DFT results

MgHf2C [P63/mmc] / SCAN / volume: 17.9 Å³/atom
Ca4SnAs [P4/mmm] / r2SCAN / lattice constant a: 5.134 Å / lattice constant c: 7.252 Å / density: 3.075 g/cm³ / mean distance to the nearest neighbour: 3.116 Å
Ti2Ni2InBi [I-42d] / HISS / hole mass (harmonic mean over directions): 0.695 m_e / shear modulus (Hill average): 67.69 GPa / Young's modulus (Hill average): 174.3 GPa / elastic constant C11: 235.5 GPa / elastic constant C12: 89.01 GPa / elastic constant C13: 88.39 GPa
KNaLi2Be4Sb2P2 [Cm] / r2SCAN / bulk modulus: 45 GPa
MgTe [F-43m] / LC-ωPBE / calculated band gap: 7.84 eV [measured: band gap 3.6 eV]
Mg2SnGeAs4 [I-4] / PBEsol (remark: without LO-TO splitting) / highest zone-center phonon: 291 cm-1
Cs2KRbCa4Sb4 [I4mm] / SCAN (remark: doubtful: it includes the strain energy of another functional's geometry) / energy of mixing from CsRbCa2Sb2 and CsKCa2Sb2 in the P4mm structure: 0.128 meV/atom
CaHgSe2 [R-3m] / LDA (remark: doubtful: it includes the strain energy of another functional's geometry) / formation energy: -1.00 eV/atom
ZrMoSi4C6 [Pmm2] / LDA / density of states within about 0.4 eV of the Fermi level: 0.202 states/eV per atom
CoAl2 [P4/mmm] / LDA / transverse speed of sound in a polycrystal: 4.316 km/s / elastic Debye temperature: 589.0 K
RbAlSiO4 [I-4] / RS-DDH / calculated smallest direct gap: 8.376 eV
ZrTe2 [R-3m], under biaxial strain of +1% in the (0001) plane, other dimensions fixed / LDA / lowest optical phonon at the zone centre (negative if imaginary): 100.9 cm⁻¹
W3Te5S [Cm] / PBE0-1/3 / calculated band gap: 2.29 eV
ZnCdAl3GaO8 [P-1] / HSE06 / highest zone-centre vibration of the computed cell: 740.9 cm⁻¹ / energy of mixing from ZnCdGa4O8 and ZnCdAl4O8 in the C2/m structure: 10.28 meV/atom
AgCu5 [P4/mmm] / EAM (force field) / lowest optical phonon at the zone centre (negative if imaginary): 67.29 cm⁻¹
CaZnGa [P63/mmc], under 0.5 GPa / HSE06 (remark: without LO-TO splitting) / highest zone-center phonon: 209 cm-1
KAg2SbCl6 [R-3] / r2SCAN / lowest optical phonon at the zone centre (negative if imaginary): 33.28 cm⁻¹ / mean electronic relative permittivity: 3.170 / long-wavelength refractive index (mean over directions): 1.780 / birefringence (extraordinary less ordinary index): -0.269
Y2AgAuTe [P-6m2], at 1.5 GPa / PBEsol / change in volume: -1.996 %
Zn6TiO8 [Fm-3m] / r2SCAN (remark: without LO-TO splitting) / highest zone-center phonon: 631 cm-1
TiSiC2 [P3m1] / LDA / elastic Debye temperature: 688.1 K
Nowotny–Juza LiZnN, under uniaxial strain of +1% in the [111] direction / LDA / calculated band gap: 0.73 eV [measured: unstrained LiZnN (F-43m): band gap 1.98 eV (photoacoustic spectroscopy)]
ZrIrP [P-62m] / HSE06 / density of states within about 0.2 eV of the Fermi level: 0.475 states/eV per atom
Hf2SSeTe2 [P3m1] / HSEsol (remark: doubtful) / calculated band gap: 0.27 eV
LaAuCo2 [R3m] / PBEsol / bulk modulus: 101 GPa